r2SCAN+rVV10 predicts that Rb9Mn2Sb2Cl7 (space group I4/mmm, No. 139) has a largest atomic moment of 4.26 μB, a magnetisation of 0.00 T and a lead of parallel spins over the best other order of -275 meV per magnetic atom.
the RPA on formation and cohesion (on PBEsol's orbitals) predicts that niobium nickel boride (NbNiB) (space group Pnma, No. 62) has a formation energy by the RPA of -0.60 eV per atom.
r2SCAN+U predicts that MgMn(CO3)2 (space group P2/c, No. 13) has an energy of formation of -2.07 eV per atom.
r2SCAN+rVV10 gives BaSe11O23 (space group Pm, No. 6) an energy of formation of -0.92 eV per atom.
r²SCAN predicts that PtTl2 intermetallic (space group I4/mcm, No. 140) has an energy of formation of -0.10 eV per atom.
r²SCAN predicts that Cs2SrSn4 (space group P21/m) has a volume of 43.0 Å³ per atom.
r2SCAN+U predicts that Fe(OH)2F (space group Cc, No. 9) has a net moment of 0.00 μB per atom.
r2SCAN+rVV10 predicts that LaSeBr (space group P21/c, No. 14) has a density of 5.14 g/cm³ and a cohesive energy of 5.12 eV/atom.
Measurements on Ba2ZrO4 (I4/mmm) find a volume of 17.16 Å³/atom (diffraction). r2SCANh gives Ruddlesden-Popper Ba2ZrO4 (space group I4/mmm) a volume of 16.8 Å³ per atom.
r²SCAN predicts that matlockite (PbClF) (space group P4/nmm) has a net moment of 0.00 μB per atom.
r²SCAN gives Lu2Co3Si5 (space group C2/c) an energy of formation of -0.70 eV per atom.
r²SCAN predicts that AcGeO2N (space group P21, No. 4) has an energy of formation of -2.13 eV per atom.
r2SCAN+rVV10 gives RbAu (space group Pnma) a net moment of 0.00 μB per atom.
HSE predicts that BaCaAuCl2F3 (space group Cmme) has a calculated band gap of 3.11 eV.
r²SCAN predicts that Lu3Zn4 intermetallic (space group I4/mmm, No. 139) has a density of 9.45 g/cm³, a cohesive energy of 3.00 eV/atom and a states at Fermi level of 0.41 per eV per atom.
r2SCAN+rVV10 gives Ni3GeBiS2 (space group C2/m, No. 12) a density of 7.41 g/cm³, an energy above competing phases of 68 meV/atom, a cohesive energy of 4.23 eV/atom and a states at Fermi level of 0.37 per eV per atom.